Computed values

rhombohedral ordered Ge2.5Si0.5N4 (space group R-3m, #166) / PBE+D3(BJ) / theoretical band gap E_g 2.24 eV
3C-SiC (space group F-43m, #216) / HSE06@PBE / theoretical band gap E_g 2.30 eV [experiment: band gap 2.2 eV (3C, 298 K)]
LuGaAl2O6 (space group R3) / GGA-PBEsol / theoretical band gap E_g 3.57 eV
rhombohedral Cu1 I4 In1 (space group R-3m, #166), biaxially strained by +3% in the (0001) plane / PBE+D3(BJ) / theoretical band gap E_g 0.00 eV
zinc-blende CdTe (space group F-43m), +1% biaxial strain in the (110) plane / B3LYP / theoretical band gap E_g 1.79 eV [experiment: unstrained CdTe (F-43m): band gap 1.45 eV (298 K)]
hexagonal N1 Ta1 (space group P63/mmc, #194), biaxially strained by -1% in the (11-20) plane / RPBE / theoretical band gap E_g 0.00 eV [experiment: unstrained N1 Ta1 (ε, hexagonal, P-62m): band gap 0 eV (a metal, no gap)]
Bi3 Br3 Pt4 Tl2, nanosheet, keeping the Pt4Tl2Bi3I3 lattice / GLLB-SC / theoretical band gap E_g 2.14 eV
CdI2-type HfSe2 / vdW-DF2 / theoretical band gap E_g 0.82 eV [experiment: band gap 1.13 eV (1T octahedral layered)]
tetragonal Al1 La1 O6 Pb1 Ti1 (space group I-4m2, #119) / LDA / theoretical band gap E_g 2.55 eV
PbSb2S2Te2 (space group R3m) / HSE / theoretical band gap E_g 0.16 eV
monoclinic Ir1 Si2 Ti1 (space group P21/m, #11), uniaxially strained by +2.25% along [001] / GGA-PBE / theoretical band gap E_g 0.00 eV
trigonal Mo1 Se1 Te1 (space group P3m1, #156), sheared by +1.5% between the [11-20] and [0001] axes / HSE06@PBE / theoretical band gap E_g 0.63 eV
rhombohedral C (space group R-3m, #166), uniaxially strained by -1% along [11-20] / LDA / theoretical band gap E_g 0.00 eV [experiment: unstrained C (phase not stated): band gap 5.5 eV (293 K, insulating carbon)]
tetragonal ordered Hf0.5Zr0.5O2 (space group P-4m2, #115) / PW91 / theoretical band gap E_g 4.30 eV
monoclinic Al4 As1 P2 Sb1 (space group Cm, #8), uniaxially strained by -1.5% along [010] / GGA-PBE / theoretical band gap E_g 0.65 eV
cubic KNbO3, biaxially strained by +1.5% in the (001) plane / HSE06@PBE (remark: doubtful: a single step from semilocal orbitals may not be sound here) / theoretical band gap E_g 3.33 eV
Ga2AlP2As (space group P3m1) / GW (G₀W₀@PBE) / theoretical band gap E_g 2.02 eV
orthorhombic Al3 N4 Y1 (space group Cmmm, #65) / GGA-PBE / theoretical band gap E_g 1.75 eV
Li12Ga4SO11 (space group Amm2) / B3LYP / theoretical band gap E_g 3.47 eV
2H-InAs / HSE / theoretical band gap E_g 0.22 eV [experiment: InAs (wurtzite, P63mc): band gap 0.44 eV (nanostructure, 300 K, polarized photocurrent spectroscopy)]
rock salt ZnO, sheared by +1.5% between the [110] and [001] axes / GW (G₀W₀@PBE) / theoretical band gap E_g 1.85 eV [experiment: unstrained ZnO (P63mc): band gap 3.4 eV]
monoclinic Pt1 Se4 Zr1 (space group P2/m, #10), uniaxially strained by +3% along [100] / LDA / theoretical band gap E_g 0.00 eV
ZnSnN2 (space group Cm) / GGA-PBE / theoretical band gap E_g 0.00 eV
trigonal Mg1 N2 Sn1 (space group P3m1, #156), +1.6% biaxial strain in (11-20), no Poisson relaxation / GGA-PBE / theoretical band gap E_g 0.00 eV [experiment: unstrained Mg1 N2 Sn1 (alloy, Fm-3m): band gap 2.3 eV]